Computed values

W3VS7Se (P3m1), -1% biaxial strain in the (0001) plane | DFT-PBE | net magnetization: 0.07 μB per atom
Zn2HgSTe2 (P3m1) | PET-MAD-S 1.6 (machine-learned potential) | bulk elastic modulus: 49 GPa
NaH4BO4 (sodium tetrahydroxoborate) (P21/c), at 1 GPa | PBE+D3(BJ) | calculated direct band gap: 5.249 eV
LuYAl2O6 (R32), at 1.5 GPa | DFT-PBE | mean atomic volume: 10.2 Å^3/atom
Pb2HfSnO6 (P4/mmm) | DFT-PBEsol | calculated direct band gap: 2.376 eV
SbAsF6 (Pm) | r2SCAN+D3(BJ) (remark: doubtful: it includes the strain energy of another functional's geometry) | heat of formation: -2.38 eV atom⁻¹
cubic perovskite barium ruthenium trioxide | HSEsol | net magnetization: 0.43 μB per atom; vs lab value: saturation moment per atom 0.16 μB (3C cubic perovskite)
CuZr (Pm-3m), +1.6% uniaxial strain along [110] | DFT-r2SCAN (remark: doubtful) | net magnetization: 0.00 μB per atom
MgInP2C2 (Pmm2) | PET-MAD-S 1.6 (machine-learned potential) (remark: without LO-TO splitting) | top zone-centre optical mode: 1180 cm^-1
zinc blende beryllium monoxide | DFT-PBEsol | energy relative to wurtzite: 6.79 meV per atom
Co2NiSi6 (Immm) | DFT-r2SCAN (remark: doubtful: it includes the strain energy of another functional's geometry) | heat of formation: -0.43 eV atom⁻¹
Ga8TeSe7 (P3m1) | PET-OMat-S+D3(BJ) (machine-learned potential) | wavenumber of the lowest-lying optical phonon at the Brillouin zone centre (negative if imaginary): 12.24 cm^-1
RbC8 (rubidium graphite) (P6/mmm), -1.5% biaxial strain in the (0001) plane | r2SCAN+D3(BJ) (remark: doubtful) | average DOS within approximately ±0.2 eV of the Fermi level: 0.223 states/eV per atom
In2B5AlN8 (P3m1) | PET-MAD-S 1.6 (machine-learned potential) | mean atomic volume: 8.6 Å^3/atom
CuO (copper monoxide), 2D form | DFT-PBEsol | average distance from each atom to its closest neighbor: 1.931 Å | vertical height h between the lowest and highest atoms: 2.834 Å | lattice parameter a: 2.730 Å | average Cu-site bond length (3 nearest neighbors): 1.931 Å
CdIn2Se4 (cadmium indium selenide) (P-42m), +1% biaxial strain in the (001) plane | DFT-PBEsol | mean atomic volume: 28.5 Å^3/atom
ordered Ga0.8Al0.2As0.2Sb0.8 (Cm) | PET-MAD-S 1.6 (machine-learned potential) | bulk elastic modulus: 52 GPa
Ta2AlC MAX phase (P63/mmc) | MS2 | mean atomic volume: 14.1 Å^3/atom
PdNiSi2 (P21/m), +1% biaxial strain in the (001) plane | DFT-PBE | lattice parameter a: 5.473 Å | b lattice parameter: 3.447 Å | unit cell dimension c: 5.862 Å | density: 6.647 g cm⁻³ | average distance from each atom to its closest neighbor: 2.354 Å | shortest Pd nearest-neighbour distance: 2.452 Å
Li4YTaO6 (C2), +1.6% uniaxial strain along [100] | DFT-PBEsol | maximum first-shell O–neighbour separation r_max: 2.454 Å | average Poisson strain: -0.303 %
ZrN (zirconium(III) nitride) (P63/mmc), -2% uniaxial strain along [1-100] | DFT-PBEsol (remark: doubtful) | Fermi velocity averaged over the Fermi surface: 4.675 10⁵ m/s
Co2SnWO7 (Cm) | PBE+U (remark: doubtful) | hole effective mass mh* harmonically averaged over directions: 3.979 m₀
Fe2PtNi2 (Cm), +3% biaxial strain in the (001) plane | DFT-PBE | average DOS within approximately ±0.2 eV of the Fermi level: 0.927 states/eV per atom | DOS spin polarization near EF: -63.58 % | largest single-site spin moment (m_max): 2.804 μ_B
BiInSe2Te, 2D form | DFT-PBE | average distance from each atom to its closest neighbor: 2.873 Å | vertical height h between the lowest and highest atoms: 7.015 Å | lattice parameter a: 4.191 Å | average In-site bond length (6 nearest neighbors): 2.941 Å
ordered W0.75Mo0.25S2 (Pmm2), -0.8% biaxial strain in the (010) plane | rev-vdW-DF2 (remark: doubtful) | conduction-band effective mass: 0.59 m₀
ordered HgS0.25Se0.25Te0.5 (P3m1) | DFT-r2SCAN (remark: doubtful) | heat of formation: -0.17 eV atom⁻¹
ordered Mg0.5Cd0.5Cl2 (P2/m) | PET-OMat-S+D3(BJ) (machine-learned potential) | bulk elastic modulus: 21 GPa
orthorhombic nickel monosilicide (Pnma), +2.4% biaxial strain in the (001) plane, other dimensions held | GFN1-xTB (tight binding) (remark: doubtful: it relaxed to a cell whose proportions differ from the given one's by over 8%) | strain energy: 10.45 meV per atom | average in-plane stress (tensile positive): 4.492 GPa
Nb7Fe6 (R-3m) | DFT-r2SCAN (remark: doubtful: it includes the strain energy of another functional's geometry) | heat of formation: 0.07 eV atom⁻¹
K5AgS3 (P-62m), on the lattice of K5AgSe3 | DFT-PBEsol | calculated direct band gap: 1.038 eV
RhSi (rhodium monosilicide) (P21/c), -3.6% uniaxial strain along [001], other dimensions held | PET-OMAD-S (machine-learned potential) | strain energy: 16.26 meV per atom | σ_uniaxial (tensile > 0): -11.71 GPa
TaNbO5 (Cmcm), at 2 GPa | DFT-PBE | conduction-band effective mass: 0.42 m₀